Computed values

| Crystal | Symmetry | Case | measured | Method | Remark | Result |
|---|---|---|---|---|---|---|
| monoclinic LiMnO₂ | - | - | LiMnO2 (Pmmn): ordered moment 3.69 μB (for Mn, at 11 K, by neutron diffraction, on a powder) | HSE06 hybrid DFT | - | largest atomic magnetic moment 3.27 Bohr magnetons; saturation magnetisation μ_0M_s 0.00 T; energy of the lowest non-ferromagnetic order relative to the ferromagnetic state -64 meV per magnetic atom |
| Rb₂Mg₂S₃ | C2/m | - | - | r²SCAN+rVV10 | - | bulk modulus 31 GPa |
| ZrSnF6 | P2/c | - | - | derived from the RPA on formation and cohesion (on r²SCAN's orbitals) | - | formation energy per fluorine atom in the random phase approximation -4.39 eV |
| NiGeO₂ | P2₁ | (101̄) facet | - | r²SCAN+U | - | surface energy γ 0.58 J m⁻² |
| Hf₆Co₈Be₁₅ | R3m | - | - | r2SCAN meta-GGA | - | largest atomic magnetic moment 1.87 Bohr magnetons; saturation magnetisation μ_0M_s 0.00 T; abs((N_↑ − N_↓)/(N_↑ + N_↓)) at EF 0.00 %; energy of the lowest non-ferromagnetic order relative to the ferromagnetic state -8 meV per magnetic atom |
| 413 MAX phase AlTi₄N₃ | - | (101̄1) facet | - | r2SCAN meta-GGA | - | surface energy γ 2.15 J m⁻² |
| Sr₂FeAlO₆ | P4/mmm | - | - | r²SCAN+U | - | volume per atom 11.1 A^3/atom |
| Sr₃Al₂O₆ | C2/m | - | Sr3Al2O6 (Pa-3): formation enthalpy -844.79 kcal/mol, or -3.3303 eV/atom (298 K) | r2SCAN meta-GGA | - | E_form -2.97 eV/atom |
| Ti₅CO₂N₂ | R3̄m | - | - | r2SCAN meta-GGA | - | shear elastic modulus 144 GPa; elastic modulus 364 GPa |
| CaFeO₃ | Pnma | (001) facet | - | r2SCAN meta-GGA | - | surface energy γ 1.21 J m⁻² |
| BaMgFe4O7 | Cc | - | - | HSE06 hybrid DFT | - | volume per atom 12.7 A^3/atom |
| Sc₂RuAu | Fm3̄m | - | - | r2SCAN meta-GGA | - | volume per atom 17.7 A^3/atom |
| Ag₂GaBSe₄ | I4̄ | - | - | an optimally tuned hybrid (PBE-based) | - | tuned amount of Fock exchange in the short range 30.2 %; WF spread Ω for the orbital used to tune the hybrid 2.41 Å² |
| Co₃Zn₂Ge₂ | R3̄m | - | - | r2SCAN meta-GGA | not an altermagnet | current spin polarization P (maximized over direction) 0.00 %; largest altermagnetic band splitting 0.00 eV; average altermagnetic spin splitting 0.000 eV |
| ZnGeAsP | I2₁2₁2₁ | - | - | the RPA on the bulk modulus (on r²SCAN's orbitals) | - | RPA bulk modulus 76.8 GPa |
| MnCo₂Ga₄ | P4/mmm | (201) facet | - | r2SCAN meta-GGA | - | surface energy γ 1.57 J m⁻² |
| Mg₃RuO₆ | R3̄ | - | - | r2SCAN meta-GGA | - | largest atomic magnetic moment 1.25 Bohr magnetons; saturation magnetisation μ_0M_s 0.22 T; abs((N_↑ − N_↓)/(N_↑ + N_↓)) at EF 100 %; energy of the lowest non-ferromagnetic order relative to the ferromagnetic state 43 meV per magnetic atom |
| TiV₂O₆ | P4₂/mnm | - | - | r²SCAN+U | - | ρ_calc 4.52 g cm⁻³; ΔE vs. competing phases 15 meV/atom |
| BaY2NiO5 | Immm | - | - | derived from the RPA on the spins' coupling (on r²SCAN+U's orbitals) | - | EFM − E_AFM for the lowest antiparallel configuration (RPA) 57 meV per magnetic atom |
| pseudobrookite-type Sc₂TiO₅ | - | - | - | r2SCAN meta-GGA | - | shear elastic modulus 70 GPa; elastic modulus 185 GPa |
| Dy₅Ni₂Sb | I4/mcm | - | - | r2SCAN meta-GGA | - | volume per atom 23.9 A^3/atom |
| Ti₂ZnIn | P4/mmm | (211) facet | - | DFT (PBEsol) | - | surface energy γ 1.83 J m⁻² |
| Li₂CdGeO₄ | Pmn2₁ | (120) facet | - | r2SCAN meta-GGA | - | surface energy γ 0.72 J m⁻² |
| NaNpO₄ | Cmmm | - | - | r2SCAN meta-GGA | - | ρ_calc 6.30 g cm⁻³; ΔE vs. competing phases 68 meV/atom; atomisation energy per atom 5.34 eV/atom |